According to DFT (PBEsol), AlNiRuMn (F-43m, No. 216) has a mean atomic volume of 12 Å^3/atom.

According to r2SCAN+rVV10, Ni2Co3RuTa2 (Cmmm, No. 65) has a mean atomic volume of 12 Å^3/atom.

At the PET-OMat-S (machine-learned potential) level, Tl3ClBr2 (P-3m1, No. 164) shows a mean atomic volume of 37 Å^3/atom.

At the DFT (r2SCAN) level, AgScTe2 (R3m, No. 160) shows a mean atomic volume of 29 Å^3/atom.

At the DFT (r2SCAN) level, Al5Ni3Ru2 (Cmmm, No. 65) shows a mean atomic volume of 12 Å^3/atom.

At the PET-MAD-S 1.6 (machine-learned potential) level, La4Pd4Zn3Sn (Pm) shows a mean atomic volume of 22 Å^3/atom.

According to DFT (PBEsol), Hg2Mg2SeTe3 (Pm, No. 6) has a mean atomic volume of 32 Å^3/atom.

At the MACE-MPA-0 (machine-learned potential) level, NbTaLi6O8 (P-1, No. 2) shows a mean atomic volume of 10 Å^3/atom.

At the DFT (r2SCAN) level, MnFeCo4Ni8 (Cm) shows a mean atomic volume of 11 Å^3/atom.

According to DFT (r2SCAN), W3Li4Na2O12 (P-1, No. 2) has a mean atomic volume of 15 Å^3/atom.

According to MACE-MPA-0 (machine-learned potential), AgAuCaSr (F-43m, No. 216) has a mean atomic volume of 27 Å^3/atom.

At the DFT (PBEsol) level, Ga2InAlCu2Ag2Se4Te4 (C2, No. 5) shows a mean atomic volume of 26 Å^3/atom.

At the HSE06+D3 level, HfSn2S2Se4 (C2/m) shows a mean atomic volume of 26 Å^3/atom.

At the MACE-MPA-0 (machine-learned potential) level, AcLa (P4/mmm, No. 123) shows a mean atomic volume of 41 Å^3/atom.

At the DFT (PBEsol) level, ordered Ge0.25Si0.75 (Pmmn, No. 59) shows a mean atomic volume of 21 Å^3/atom.

At the DFT (PBEsol) level, Fr6H2Br3F (Cm, No. 8) shows a mean atomic volume of 40 Å^3/atom.

At the DFT (r2SCAN) level, Pt2NiCuAl6 (Cm) shows a mean atomic volume of 15 Å^3/atom.

At the hybrid DFT (HSE06) level, Ga3In2P4As (Cm, No. 8) shows a mean atomic volume of 23 Å^3/atom.

According to hybrid DFT (HSE06), BiInSe2 (Cm, No. 8) has a mean atomic volume of 30 Å^3/atom.

According to DFT (PBEsol), Sc6Al2O (Fm-3m) has a mean atomic volume of 19 Å^3/atom.

At the hybrid DFT (HSE06) level, Sn4PdNi2 (C2/m, No. 12) shows a mean atomic volume of 19 Å^3/atom.

At the BEEF-vdW level, SnCa6SiNF (F-43m, No. 216) shows a mean atomic volume of 23 Å^3/atom.

According to DFT (PBEsol), AlSiCN (P3m1, No. 156) has a mean atomic volume of 10 Å^3/atom.

According to DFT (PBEsol), Be2Hg5Cd3S2Te8 (Pm, No. 6) has a mean atomic volume of 30 Å^3/atom.

At the BLYP level, Y4CaSrO8 (F-43m, No. 216) shows a mean atomic volume of 17 Å^3/atom.

At the AM05 level, Co2AgAl3 (P4/mmm) shows a mean atomic volume of 13 Å^3/atom.

At the DFT (r2SCAN) level, Al3CuMo2 (P63/mmc, No. 194) shows a mean atomic volume of 14 Å^3/atom.

According to DFT (PBEsol), MnFe4PtNi2 (Cm) has a mean atomic volume of 12 Å^3/atom.

At the r2SCAN+rVV10 level, NbMnZn2O6 (P1, No. 1) shows a mean atomic volume of 11 Å^3/atom.

At the DFT (r2SCAN) level, Zn2Pt3Ti2 (R-3m, No. 166) shows a mean atomic volume of 16 Å^3/atom.

At the DFT (PBEsol) level, CsCl-type MgPd shows a mean atomic volume of 16 Å^3/atom. Experimentally, MgPd (Pm-3m) has a volume of 15.19 Å³/atom (diffraction).

At the SevenNet-0 (machine-learned potential) level, Pd2Mo2VTi (Imma, No. 74) shows a mean atomic volume of 15 Å^3/atom.